When the (10-10) surface of Sn3SeTe2 (P-3m1) (11.3 Å film) is calculated with DFT (PBE) (remark: doubtful: the gap is so narrow that the bands may be crossed or inverted), the theoretical energy gap is 0.02 eV. When neutral Se on the Hg site in ordered Hg<sub>0.5</sub>Zn<sub>0.5</sub>Se<sub>0.5</sub>Te<sub>0.5</sub> (R3m, no. 160) (supercell size: 28 atoms) is calculated with PBE0, the net spin magnetisation per cell is 2 μ_B and the highest spin moment of any atom is 0.265 μ_B. We ran hybrid DFT (HSE06) on Cd-site In (site 1 of 2) in ordered Cd<sub>0.5</sub>Zn<sub>0.5</sub>Te (P3m1, no. 156) (sublattice concentration 1/8) (remark: doubtful) and found that its net spin magnetisation per cell is 0.000 μ_B and its highest spin moment of any atom is 0.000 μ_B. We ran SevenNet-l3i5 (machine-learned potential) on PdCo<sub>3</sub>Si<sub>4</sub> (R3, no. 146) and found that its ΔH<sub>f</sub> is -0.53 eV per atom. When a neutral Co vacancy (next to 1 Hf, 4 Sb and 3 Ti) in HfTiCo2Sb2 (R3m) (24-atom cell, from the pure elements) is calculated with SevenNet-0 (machine-learned potential), the defect formation enthalpy ΔH<sub>f</sub> is 1.13 eV. We ran DFT (PBE) on ZnZrO3 (C2/m) and found that its ΔH<sub>f</sub> is -2.56 eV per atom. We ran PET-MAD-S 1.6+D3(BJ) (machine-learned potential) on VAlC<sub>2</sub> (R3m, no. 160) and found that its lowest optical phonon frequency at Γ (imaginary shown as negative) is 197.8 cm⁻¹. We ran DFT (r2SCAN) on neutral Ga on the Sc site in Al<sub>2</sub>GaScP<sub>4</sub> (P4/mmm, no. 123) ((001)-oriented, in-plane biaxial strain of +3%, supercell size 32 atoms) and found that its average outward displacement of the defect's nearest neighbors is -0.063 angstrom and its displacement d<sub>max</sub> of the most displaced host atom is 0.143 angstrom. When Fe substituting for In in InAl2N2As (I-4m2) (1 in 5) is calculated with PET-OMat-S (machine-learned potential), the substitution energy is 0.44 eV. We ran r2SCAN+rVV10 on the (010) surface of Ta2O5 (Pmmn) (19.5 Å film) and found that its theoretical energy gap is 1.45 eV. As measured, bulk Ta2O5 (phase not stated) has a band gap of 4.2 eV (300 K). We ran DFT-LDA on a 2D sheet of Nb<sub>3</sub>S<sub>3</sub>TeSe<sub>2</sub> (remark: doubtful) and found that its work function is 5.53 eV. We ran DFT (PBE) on a HfTiCN(11-20) slab (R3m, no. 160) (film thickness 9.5 Å) and found that its surface energy σ is 3.07 J/m². We ran revPBE on Ni<sub>3</sub>CoSi<sub>4</sub> (R3, no. 146) (remark: doubtful: the average over energy may be far from the value at the Fermi level itself, and can even change the other way) and found that its electronic DOS in a window of about ±0.4 eV centered on the Fermi energy is 0.341 states/eV per atom. When Ba-site K in PtBaP (P2<sub>1</sub>3, no. 198) (with 25% potassium) is calculated with DFT (PBE) (remark: doubtful: the average over energy may be far from the value at the Fermi level itself, and can even change the other way), the electronic DOS in a window of about ±0.4 eV centered on the Fermi energy is 0.388 states/eV per atom. When Mo substituting for Ti in Hf2TiC3 (P2/m) (1 in 4) is calculated with DFT (r2SCAN), the electronic DOS in a window of about ±0.4 eV centered on the Fermi energy is 0.210 states/eV per atom. We ran RPBE on a NiPdCo(11-20) slab (P3m1, no. 156) (film thickness 6.5 Å) and found that its magnetization M is 0.99 Bohr magnetons per atom. When the (11-20) surface of w-BN (P63mc) (6.4 Å film) is calculated with HSE03, the theoretical min. direct gap is 5.193 eV. As measured, BN (hexagonal (h-BN), P63/mmc) has a smallest direct gap of 6.4 eV (film, 300 K, photocurrent spectroscopy). We ran PBEsol+D3 on the (0001) surface of SnO2 (P3221) (10.4 Å film) and found that its EA is 5.55 eV. Measurements on SnO2 (rutile, P42/mnm) find an electron affinity of 4.5 eV (approximate, from conduction band minimum versus vacuum). We ran GW (G0W0 from PBEsol) on MgO (Fm-3m) and found that its theoretical energy gap is 6.94 eV. In the lab, it shows a band gap of 7.7 eV (approximate). We ran DFT-LDA on NiAs-type vanadium phosphide (remark: doubtful: it includes the strain energy of another functional's geometry) and found that its ΔH<sub>f</sub> is -0.91 eV per atom. In experiments on it, the formation enthalpy is -255.2 kJ/mol, or -1.322 eV/atom (298 K, relative to red phosphorus). We ran DFT (PBEsol) on a 2H-aluminum phosphide(10-10) slab (film thickness 6.7 Å) and found that its surface energy σ is 0.86 J/m². When the (10-10) surface of wurtzite InP (P63mc) (14.3 Å film) is calculated with PBE+D3, the EA is 4.03 eV. In the lab, InP (cubic, F-43m) shows an electron affinity of 4.38 eV. When a (0001) slab of TaSi<sub>2</sub> (tantalum disilicide) (ca. 9 Å thick, outermost tantalum exchanged for niobium) is calculated with DFT (PBEsol), the electronic DOS in a window of about ±0.2 eV centered on the Fermi energy is 0.727 states/eV per atom. We ran DFT (PBE) on Sr3CaMg8 (P3m1) and found that its density ρ is 2.251 g/cm³, its mean NN distance is 3.333 angstrom, its cell length a is 6.425 angstrom, its unit-cell parameter c is 10.27 angstrom, its average bond length from Ca to its 16 closest atoms is 3.766 angstrom and its average bond length from Sr to its 16 closest atoms is 3.785 angstrom. When ordered Mg<sub>0.25</sub>Cd<sub>0.75</sub>O (Pm, no. 6) is calculated with DFT (r2SCAN), the cell volume per atom is 15.2 Å³ per atom. When Tl2InGaSe4 (I-42m) is calculated with RPBE, the directionally averaged hole effective mass (harmonic mean) is 0.635 m_e. When Se-site I in ordered Cd<sub>0.5</sub>Hg<sub>0.5</sub>Se<sub>0.25</sub>Te<sub>0.75</sub> (P3m1, no. 156) (sublattice concentration 1/4) is calculated with DFT-LDA (remark: doubtful: it includes the strain energy of another functional's geometry), the substitution energy is -0.23 eV. When Se-site P (site 2 of 3) in PtHfSe<sub>3</sub>Te (P3m1, no. 156) (biaxial ε<sub>∥</sub> = -1% on (0001), 16.7% P) is calculated with DFT (PBEsol), the electronic DOS in a window of about ±0.4 eV centered on the Fermi energy is 0.303 states/eV per atom. We ran DFT (PBEsol) on O-site Cl in a sheet of VOBr (vanadium(III) oxybromide) (with 12.5% chlorine) and found that its thickness between the outermost atoms is 5.348 angstrom, its average of the 4 shortest interatomic distances from the doping site is 2.384 angstrom and its areal strain based on area per atom is 4.327 %. We ran PBEsol+D3(BJ)+SOC on a 2D sheet of ordered GaTe<sub>0.5</sub>Se<sub>0.5</sub> (R3m, no. 160) (1-layer) (remark: doubtful) and found that its ionization energy is 5.14 eV. We ran DFT (PBE) on NaK<sub>2</sub>Cl<sub>3</sub> (P-3m1, no. 164) and found that its cell length a is 4.329 angstrom, its unit-cell parameter c is 10.71 angstrom, its density ρ is 1.983 g/cm³, its mean NN distance is 3.040 angstrom and its shortest interatomic distance is 2.938 angstrom. When NbLa<sub>3</sub>O<sub>7</sub> (Cmcm, no. 63) is calculated with DFT (PBE) (remark: doubtful: it includes the strain energy of another functional's geometry), the ΔH<sub>f</sub> is -3.34 eV per atom.